Computed values

Within PBEsol, neutral antisite Ga on the Zn sublattice (Ga_{Zn}) in cubic spinel zinc gallate (28-atom supercell, referenced to the pure elements) is found to have a ΔEf of 0.80 eV. Within PBE+D4, barium strontium chloride (BaSr₂Cl₆) in P6̄, hexagonal is found to have an electron effective mass of 0.56 m0. lithium silver barium fluoride (LiAgBa₂F₆) in Fm3̄m, cubic was studied in PBE (remark: doubtful), where its orientationally averaged effective hole mass (harmonic average) equals 3.340 m0. A (110)-oriented surface of sodium mercury oxide (Na₂HgO₂) in I4/mmm, tetragonal (slab thickness = 4.9 Å) was studied in PBE, where its ⟨dNN⟩ equals 2.126 Å, its extent of the slab's atomic coordinates along the surface normal equals 2.598 Å and its shortest interatomic contact equals 1.991 Å. Within PBEsol, an ordered Hg₀.₅Zn₀.₅S(112̄0) slab in R3m, rhombohedral (slab thickness = 7.9 Å) is found to have an ionization energy of 5.89 eV. Within PBE, a (001) film of OsSe2 (about 9 Å thick, with S for the outermost Se) is found to have an EA of 4.64 eV. Within PBE, the (100) surface of InGaN2 in Pmn21 (6.8 Å film) is found to have an EA of 4.63 eV. Within LDA, a CoNiGeSi(110) slab in P4mm, tetragonal (slab thickness = 8.9 Å) is found to have an electronic DOS in a window of about ±0.2 eV centered on the Fermi energy of 0.590 states/eV per atom. Within PBE0@PBE, a BaNCSCl(010) slab in P2₁/m, monoclinic (slab thickness = 9.2 Å) is found to have a computed band gap of 5.95 eV. Within PBE+D3(BJ), a rutile germanium dioxide(100) slab in P4₂/mnm, tetragonal (slab thickness = 6.6 Å) is found to have an ionization energy of 8.56 eV. Within HSE06@PBE, a CsCl-type rubidium chloride(110) slab (slab thickness = 8.2 Å) is found to have an EA of 1.00 eV. Experimentally, RbCl (Fm-3m) has an electron affinity of 0.5 eV (film, photoelectric yield with synchrotron radiation). Within optB88-vdW, a (112̄0)-oriented surface of indium gallium phosphide (In₂GaP₃) in P3m1, trigonal (slab thickness = 8.1 Å) is found to have an ionization energy of 5.29 eV. Within HSE06, a chalcostibite-type copper antimony diselenide(010) slab (slab thickness = 10.1 Å) is found to have an EA of 4.44 eV. Measurements on CuSbSe2 (Pnma) find an electron affinity of 3.84 eV (hydrazine solution-processed film, from valence band edge plus gap). Within PBE+D3(BJ), a (001)-oriented surface of CuP₂ (copper diphosphide) in P2₁/c, monoclinic (slab thickness = 3.5 Å) (remark: doubtful: it includes the strain energy of another functional's geometry) is found to have a surface energy per unit area of 1.28 J/m2. Within PBEsol, magnesium iron fluoride (MgFeF₄) in Cmmm, orthorhombic is found to have a volume of 11.5 Å³/atom. The neutral Sc vacancy (V_{Sc}) in L12 ScIn₃ (simulation box of 32 atoms) was studied in PBEsol, where its electronic DOS in a window of about ±0.4 eV centered on the Fermi energy equals 0.469 states/eV per atom. Within PBE, NaBiF₄ (sodium bismuth fluoride) in R3̄m, rhombohedral is found to have a bulk modulus B0 of 45 GPa. Ga substituting for Ge (next to 3 Ge and 1 Sn) in SnGe2C in R3m (1 in 14) was studied in PBEsol, where its electronic DOS in a window of about ±0.4 eV centered on the Fermi energy equals 0.111 states/eV per atom. a trigonal tellurium(0001) slab (slab thickness = 11.9 Å) was studied in LDA, where its EA equals 5.18 eV. Experimentally, Te (hexagonal, P3121) has an electron affinity of 4.44 eV. Within PBE, a rutile-type zirconia(001) slab (slab thickness = 8.1 Å) is found to have an ionization energy of 4.89 eV. Be3Mg in P-6m2 was studied in LDA, where its computed band gap equals 0.00 eV. Within PBE, SnGeSi₄ in P3m1, trigonal (remark: doubtful: the gap is so narrow that the bands may be inverted) is found to have an electron effective mass of 0.24 m0. Within PBEsol, an intermetallic CoPd(101̄0) slab in P6₃/mmc, hexagonal (slab thickness = 9.2 Å) is found to have a work function of 5.00 eV. Within LDA+SOC, a VGe₂Sb(112̄0) slab in R3m, rhombohedral (slab thickness = 5.5 Å) is found to have an electronic DOS in a window of about ±0.2 eV centered on the Fermi energy of 0.530 states/eV per atom. Neutral antisite In on the Al sublattice (In_{Al}) (next to 3 N and 1 P) in ordered In₁.₅Al₁.₅N₂P in P3m1, trigonal (simulation box of 36 atoms) was studied in PBE+D3, where its electronic DOS in a window of about ±0.4 eV centered on the Fermi energy equals 0.099 states/eV per atom. Within PET-OMat-S (machine-learned potential), the neutral Ti vacancy (V_{Ti}) in rock-salt titanium nitride (32-site supercell, μ_N at the N-rich limit) is found to have a ΔEf of -0.21 eV. Within MACE-MPA-0 (machine-learned potential), a LiNbO3-type lithium tantalate(112̄0) slab (slab thickness = 10.4 Å) is found to have a surface energy per unit area of 1.15 J/m2. Within r2SCAN, the neutral O vacancy (Vac_{O}) (site 4 of 4) in hafnium titanium vanadium oxide (HfTi₂VO₈) in Cmm2, orthorhombic (simulation box of 24 atoms) is found to have an electronic DOS in a window of about ±0.4 eV centered on the Fermi energy of 0.095 states/eV per atom, a DOS spin polarization near EF of 91.26 %, a net μ_spin per cell of 4 μB and a largest atomic spin magnetic moment of 1.387 μB. a trirutile magnesium tantalate(100) slab (slab thickness = 9.5 Å) was studied in HSE06@PBE, where its computed Eg (direct) equals 5.230 eV. Experimentally, bulk MgTa2O6 (P42/mnm) has a band gap of 4.28 eV (absorption edge in optical transmission). Within PBEsol+D3(BJ), Mg substituting for Si (next to 1 Ge and 3 Si) in Si2CGe in R3m (1 in 14) is found to have an electronic DOS in a window of about ±0.4 eV centered on the Fermi energy of 0.147 states/eV per atom. an epsilon-iron monosilicide(001) slab (slab thickness = 8.8 Å) was studied in PBE (remark: doubtful: it includes the strain energy of another functional's geometry), where its surface energy per unit area equals 2.38 J/m2. A (112̄0)-oriented surface of Ti (titanium) in P6/mmm, hexagonal (slab thickness = 11.3 Å) was studied in LDA (VWN), where its electronic DOS in a window of about ±0.2 eV centered on the Fermi energy equals 1.427 states/eV per atom.